DFT results

HSE predicts that rhombohedral KNaAl2Br8 (space group R-3, No. 148) has a computed least direct gap of 5.54 eV, a computed band gap with spin-orbit coupling of 5.39 eV and a computed least direct gap with spin-orbit coupling of 5.39 eV.
r2SCAN+rVV10 predicts that AgHg2Br5 (space group Cm) has a computed least direct gap of 1.70 eV and a computed band gap with spin-orbit coupling of 1.21 eV.
HSE gives triclinic ReTe2 (space group P-1, No. 2) a computed least direct gap of 1.25 eV, a computed band gap with spin-orbit coupling of 0.82 eV and a computed least direct gap with spin-orbit coupling of 1.14 eV.
r²SCAN gives Zn2Pt3O8 (space group C2/m) a computed least direct gap of 1.65 eV and a computed band gap with spin-orbit coupling of 1.56 eV.
HSE gives triclinic Li10Zn3Ge4O16 (space group P1, No. 1) a computed least direct gap of 5.21 eV and a computed band gap with spin-orbit coupling of 5.21 eV.
HSE gives triclinic BaCrPuN4 (space group P-1, No. 2) a computed least direct gap of 1.95 eV.
HSE predicts that orthorhombic LiNiPO4 (space group Pnma, No. 62) has a computed least direct gap of 5.64 eV. Experiment gives it an optical gap of 5.1 eV (powder, main absorption edge in diffuse reflectance).
HSE predicts that trigonal RbAlMo2O8 (space group P-3m1, No. 164) has a computed least direct gap of 5.43 eV and a computed band gap with spin-orbit coupling of 5.43 eV.
HSE gives monoclinic Rb2TlGaBr4 (space group P2/m, No. 10) a computed least direct gap of 3.89 eV, a computed band gap with spin-orbit coupling of 3.71 eV and a computed least direct gap with spin-orbit coupling of 3.79 eV.
HSE predicts that monoclinic Li3MnFeO6 (space group C2, No. 5) has a computed least direct gap of 2.94 eV.
HSE predicts that SrSn2S4 (space group Pnma) has a computed least direct gap of 2.23 eV, a computed band gap with spin-orbit coupling of 2.05 eV and a computed least direct gap with spin-orbit coupling of 2.22 eV.
HSE predicts that monoclinic Ag(NO3)2 (space group C2/c, No. 15) has a computed least direct gap of 1.54 eV.
HSE predicts that rhombohedral LuNpO4 (space group R-3m, No. 166) has a computed least direct gap of 2.69 eV.
HSE predicts that Sr2P2O7 (space group C2/m) has a computed least direct gap of 7.00 eV and a computed band gap with spin-orbit coupling of 6.73 eV.
HSE gives rhombohedral Ce4HfO10 (space group R-3m, No. 166) a computed least direct gap of 3.21 eV, a computed band gap with spin-orbit coupling of 3.09 eV and a computed least direct gap with spin-orbit coupling of 3.14 eV.
r²SCAN gives trigonal Rb2GdDyO4 (space group P-3m1, No. 164) (remark: 4f levels left out) a computed least direct gap of 4.06 eV.
HSE predicts that rhombohedral K2TlDyI6 (space group R3, No. 146) (remark: 4f levels left out) has a computed least direct gap of 3.97 eV, a computed band gap with spin-orbit coupling of 3.56 eV and a computed least direct gap with spin-orbit coupling of 3.64 eV.
HSE predicts that monoclinic CaNiP2O7 (space group P2_1/c, No. 14) has a computed least direct gap of 5.66 eV.
HSE gives monoclinic K2ReI6 (space group P2_1/c, No. 14) a computed least direct gap of 2.33 eV.
HSE predicts that rhombohedral RbCdCo2Br8 (space group R-3, No. 148) has a computed least direct gap of 0.22 eV.
HSE predicts that Cs2Mg2SbAs (space group P4mm) has a computed least direct gap of 1.61 eV, a computed band gap with spin-orbit coupling of 1.35 eV and a computed least direct gap with spin-orbit coupling of 1.44 eV.
HSE gives tetragonal SrTe3O8 (space group P4_2/m, No. 84) a computed least direct gap of 3.76 eV, a computed band gap with spin-orbit coupling of 3.68 eV and a computed least direct gap with spin-orbit coupling of 3.72 eV.
HSE gives KHoZnSe3 (space group Cmcm) (remark: 4f levels left out) a computed least direct gap of 3.07 eV.
HSE predicts that monoclinic K2CoCl2F2 (space group C2/m, No. 12) has a computed least direct gap of 4.78 eV.